First-principles data

Task: estimate the DFT (PBEsol) result for PbGe2 (I41/amd) (remark: metallic, and in good metals electrons carry most of the heat; the lattice part leaves out scattering by electrons, so may be too high).
Answer: lowest optical phonon at the zone centre (negative if imaginary) 31.57 cm⁻¹, mean lattice thermal conductivity at 300 K 8.023 W/(m K), lattice thermal conductivity across the c axis at 300 K 8.631 W/(m K) and mean lattice thermal conductivity at 300 K with a single isotope of each element 8.182 W/(m K)

Task: estimate the r2SCAN+D3(BJ) result for O (C2/m) (remark: doubtful).
Answer: volume 12 Å³/atom

Task: estimate the r2SCAN meta-GGA result for Ni3AgN (Pm-3m) (remark: without LO-TO splitting).
Answer: top optical phonon 510 cm-1

Task: estimate the r2SCAN-L result for InAl2PAs2 (Immm) (remark: doubtful: it includes the strain energy of another functional's geometry).
Answer: energy of formation -0.2 eV/atom

Task: estimate the PBEsol+SOC result for O3-LiMoO2.
Answer: calculated band gap 0.0 eV

Q: What does r2SCAN meta-GGA give for ZnS (P3m1) ((10-10) plane strained biaxially by +1%)?
A: The volume is 20 Å³/atom.
In the lab, unstrained ZnS (4-layer polytype, P63mc) shows a volume of 19.81 Å³/atom (diffraction).

Task: estimate the r2SCAN meta-GGA result for CoAgTe4 (P2/m) (at 1 GPa).
Answer: lattice constant a 5.219 Å, lattice constant b 3.954 Å, lattice constant c 7.331 Å, density 7.438 g/cm³, mean distance to the nearest neighbour 2.594 Å and shortest distance from Co to its first shell of neighbours 2.546 Å

Task: estimate the HSE06+D3 result for Bi2Se2IBr (Pm) (+1.6% axial strain in the [001] direction).
Answer: calculated band gap 1.9 eV

Task: estimate the WC result for CdHgZn2Se4 (P3m1) (at 4 GPa) (remark: doubtful: the gap is so narrow that the bands may be crossed or inverted).
Answer: calculated band gap 0.1 eV

Task: estimate the r2SCAN meta-GGA result for BeCdO2 (I-42d) (at 3 GPa).
Answer: lattice constant a 4.641 Å, lattice constant c 7.540 Å, density 6.276 g/cm³, mean distance to the nearest neighbour 1.788 Å, shortest distance from O to its first shell of neighbours 1.649 Å and longest distance from O to its first shell of neighbours 1.649 Å

Task: estimate the DFT (PBEsol) result for Ga2GeSe (I-42d).
Answer: hole mass (harmonic mean over directions) 0.064 m_e, shear modulus (Hill average) 32.13 GPa, Young's modulus (Hill average) 81.21 GPa, elastic constant C11 85.30 GPa, elastic constant C12 44.86 GPa and elastic constant C13 41.51 GPa

Q: What does PET-MAD-S 1.6 (machine-learned potential) give for Y2GaTe (R-3m)?
A: The elastic constant C44 is 51.77 GPa, the Poisson's ratio (Hill average) is 0.330, the longitudinal speed of sound in a polycrystal is 3.968 km/s, the transverse speed of sound in a polycrystal is 1.998 km/s and the elastic Debye temperature is 219.7 K.

Q: What does DFT (PBEsol) give for InCu2Bi (Pmmn)?
A: The elastic Debye temperature is 222.2 K.

Task: estimate the DFT (PBEsol) result for SiO2 (Ibam) (-1.2% uniaxial strain along [100]).
Answer: static permittivity 5
Experiment gives unstrained SiO2 (amorphous) a static permittivity of 3.75 (300 K).

Q: What does r2SCAN meta-GGA give for ScSbO4 (Cmmm) (+1.6% axial strain in the [010] direction) (remark: without LO-TO splitting)?
A: The top optical phonon is 773 cm-1.

Q: What does AM05 give for BeCd3S2Se2 (R3m) (remark: doubtful: it includes the strain energy of another functional's geometry)?
A: The energy of formation is -0.4 eV/atom.